Computed values

* In1 Na1 Se2 [R-3m]: PET-OMAD-S (machine-learned potential) volume 23.8 Å³/atom [measured: volume 23.79 Å³/atom (diffraction)]
* Mg2Ge [I4/mcm]: GGA-PBEsol resistivity times mean free path, ρλ (along c) 7.074 10⁻¹⁶ Ω m²
* tiemannite (HgSe): GGA-PBEsol lattice constant a 6.146 Å, density 7.999 g/cm³, mean distance to the nearest neighbour 2.661 Å, mean distance from Se to its 4 nearest neighbours 2.661 Å [measured: a = 6.08 Å, density 8.245 g/cm³ (298 K)]
* C3 Hf2 Zr1 [I4/mmm]: GGA-PBEsol (remark: without LO-TO splitting) highest zone-center phonon 618 cm-1
* cubic BAs, 8 GPa: GFN1-xTB (tight binding) calculated smallest direct gap 3.644 eV [measured: BAs (F-43m) at ambient pressure: smallest direct gap 4.12 eV (298 K, ellipsometry)]
* zinc-blende ZnO, ε_[110] = +2.4%, uniaxial: r²SCAN hole mass (harmonic mean over directions) 0.495 m_e, energy relative to the unstrained cell 2.304 meV/atom, uniaxial stress, positive in tension 2.686 GPa [measured: unstrained ZnO (P63mc): hole mass 0.59 m_e (overall value)]
* rock-salt PbS, biaxially strained by +3.6% in the (001) plane: GGA-PBEsol energy relative to the unstrained cell 28.80 meV/atom, mean in-plane stress, positive in tension 4.570 GPa
* fcc Ir [Fm-3m]: PW91 volume 14.5 Å³/atom [measured: volume 14.15 Å³/atom (diffraction)]